Formula, Symmetry, Case, Functional, Remark, Result, experiment
delta-tungsten mononitride, P-6m2, -, RPBE, -, formation energy 0.10 eV/atom, "formation enthalpy -24.5 kJ/mol (δ, WC-type, 298 K)"
Al3PAs2, Imm2, -, DFT-PBEsol, without LO-TO splitting, highest zone-center phonon frequency 417 cm-1, -
BiAlO3, R-3c, -, PBE+D3(BJ), -, hole mass (harmonic mean over directions) 1.032 m_e, -
calcium digermanide, Cmmm, -, PBE+D3(BJ), doubtful: it includes the strain energy of another functional's geometry, energy relative to the R-3m structure 98.17 meV/atom, -
ScGaN2, P4/mmm, -, DFT-PBEsol, -, lattice constant a 3.082 Å; lattice constant c 4.393 Å; density 5.679 g/cm³; mean distance to the nearest neighbour 2.179 Å, -
C14 Laves phase TiFe2, P63/mmc, -, WC, -, density of states within about 0.4 eV of the Fermi level 1.260 states/eV per atom; spin polarisation near the Fermi level -9.02 %; largest spin moment on one atom 0.766 μB, "ordered moment 1.4 μB (for Fe, the largest, on the 6h site, at 4 K)"
GaAlBN3, Cm, at 8 GPa, rev-vdW-DF2, -, mean electron effective mass 0.59 m_e, -
zinc germanium nitride, P-6m2, lattice parameters set to ZnSiN2 values, PBE+D3(BJ), -, density of states within about 0.2 eV of the Fermi level 0.279 states/eV per atom; mean Fermi velocity 4.295 10⁵ m/s, -
Au4InAg, R3, "(0001) biaxial strain, ε = -1%", DFT-PBEsol, -, volume 17.5 Å³/atom, -
La2Au2SnAs, P-6m2, -2% biaxial strain in the (0001) plane, CHGNet 0.3.0 (machine-learned potential), -, "energy relative to the unstrained cell 6.189 meV/atom; mean in-plane stress, positive in tension -2.021 GPa", -
FeAgSnSb, Pmn2_1, -, DFT-PBE, -, density of states within about 0.2 eV of the Fermi level 0.797 states/eV per atom; spin polarisation near the Fermi level -38.87 %; largest spin moment on one atom 2.244 μB, -
wurtzite zinc telluride, P6_3mc, -, MACE-MPA-0+D3(BJ) (machine-learned potential), -, elastic constant C44 16.18 GPa; Poisson's ratio (Hill average) 0.332; longitudinal speed of sound in a polycrystal 3.734 km/s; transverse speed of sound in a polycrystal 1.872 km/s; elastic Debye temperature 204.2 K, "ZnTe (F-43m): Poisson's ratio 0.3 (isotropic average of measured elastic constants), longitudinal speed of sound 3.8 km/s (298 K), Debye temperature 223 K"
YSc4InN6, C2, -, DFT-PBEsol, -, hole mass (harmonic mean over directions) 0.443 m_e, -
WCr3N4, P-6m2, "(11-20) biaxial strain, ε = -1.6%", DFT-PBE, doubtful, "density of states within about 0.2 eV of the Fermi level 0.658 states/eV per atom; energy relative to the unstrained cell 11.33 meV/atom; mean in-plane stress, positive in tension -12.98 GPa", -
GeSi2N4, P2_1/m, "(010) biaxial strain, ε = +0.5%", HSE06@PBE, -, calculated band gap 5.14 eV, -
Sn3Se2Te, P-3m1, -, PET-OMat-S (machine-learned potential), -, elastic constant C44 39.16 GPa; Poisson's ratio (Hill average) 0.278; longitudinal speed of sound in a polycrystal 3.520 km/s; transverse speed of sound in a polycrystal 1.952 km/s; elastic Debye temperature 209.8 K, -
WMoS3Te, P21/m, -, vdW-DF-C09, -, formation energy -0.92 eV/atom, -
YGa2, P6/mmm, -, PW91, -, density of states within about 0.2 eV of the Fermi level 0.418 states/eV per atom; mean Fermi velocity 6.296 10⁵ m/s; shear modulus (Hill average) 51.83 GPa; Young's modulus (Hill average) 126.1 GPa; elastic constant C11 169.7 GPa; elastic constant C12 55.42 GPa, -
Al4As3Sb, P3m1, -, SevenNet-l3i5+D3(BJ) (machine-learned potential), -, volume 24.3 Å³/atom, -
SnMgO2, P4mm, -, r²SCAN+rVV10, -, volume 17.2 Å³/atom, -
GeSO3, P2_1/m, -, DFT-PBEsol, -, mean electron effective mass 0.77 m_e, -
AlGa3O6, R3, +1.6% biaxial strain in the (10-10) plane, PET-OMAD-S (machine-learned potential), -, volume 9.6 Å³/atom, -
KBiTi2O6, C2/m, on the lattice of KBiZr2O6, DFT-PBE, -, calculated band gap 2.59 eV, "unstrained K0.5Bi0.5TiO3 (alloy, P4mm): optical gap 3.01 eV (ceramic, direct, UV-visible)"
B2 MgAg, Pm-3m, at 6 GPa, vdW-DF-C09, -, calculated band gap 0.00 eV, "MgAg (Pm-3m) at ambient pressure: band gap 0 eV (metallic, no gap)"
tetragonal hafnium dioxide, -, -, DFT-HSE06, -, calculated band gap 6.32 eV, HfO2 (phase not stated): band gap 5.6 eV
bronze-phase titania, -, -, MACE-MPA-0 (machine-learned potential), -, formation energy -3.21 eV/atom, "TiO2 (rutile, P42/mnm): formation enthalpy -225 kcal/mol (298 K)"
Sc4InN5, C2/m, [001] axis strained uniaxially by -0.8%, PET-OMat-S+D3(BJ) (machine-learned potential), -, volume 11.5 Å³/atom, -
Ag3Na5O4, I4/mmm, -, optB88-vdW, -, volume 16.0 Å³/atom, -
BaMnSb2, I4/mmm, -, DFT-PBE, -, formation energy -0.54 eV/atom, -
TaMoN2, P-6m2, at 6 GPa, MACE-MPA-0 (machine-learned potential), -, volume 10.4 Å³/atom, -
Ga4N3Cl3, -, "2D sheet, uniaxial ε = +2% along the shortest lattice translation", HSE06@PBE, doubtful, ionization energy 7.52 eV, -
SrMn2O4, Fddd, lattice parameters set to CaMn2O4 values, WC, -, hole mass (harmonic mean over directions) 1.821 m_e; largest spin moment on one atom 3.508 μB, -